compound & experimental value & functional & average volume per atom [Å³/atom] \\
\hline
NaCl-type yttrium monophosphide & volume 22.57 Å³/atom (diffraction) & r2SCAN+rVV10 & 22.7 \\